Simulation summary

When BaPd2Sn2 [C2/m] is calculated with DFT (r2SCAN), the cell volume per atom is 25.3 Å³/atom. When Cs4H3F [I4/mmm] is calculated with SevenNet-0 (machine-learned potential) (remark: without LO-TO splitting), the ω_max(Γ) is 666 cm⁻¹. We ran r2SCAN+D3(BJ) on monoclinic vanadium molybdenum telluride (V₂MoTe₆) [C2/m] (uniaxial strain ∥ [010]: -2.25%) and found that its theoretical E_gap is 0.00 eV. When orthorhombic CdZn₃S₂Se₂ [Cmm2] is calculated with DFT (PBEsol) (remark: without LO-TO splitting), the ω_max(Γ) is 298 cm⁻¹. When Ga4N2AsSb [P3m1] is calculated with DFT (r2SCAN), the density of states within about 0.2 eV of the Fermi energy is 0.202 states/eV per atom. We ran DFT (r2SCAN) on B19 WIr [Pmma] (-0.75% biaxial strain in the (010) plane) and found that its cell volume per atom is 14.7 Å³/atom. As measured, unstrained WIr (Pmma) has a volume of 14.78 Å³/atom (diffraction). We ran DFT (r2SCAN) on trigonal PNSe [P3₂] and found that its cell volume per atom is 18.7 Å³/atom. When monoclinic Ca₂HfZrSbP₃ [Pm] (+1% isotropic strain within the (001) plane) is calculated with DFT (PBEsol), the cell volume per atom is 22.1 Å³/atom.